DFT results

Compound & Space group & Theory & Result & experiment \\
\hline
hexagonal ZnTe & P6$_{3}$mc & r2SCAN+rVV10 & cell volume per atom 28 Å^3/atom & volume 27.59 Å³/atom (diffraction) \\
NiSn3 & Cmce & r2SCAN & net spin moment 0.0 Bohr magnetons per atom & - \\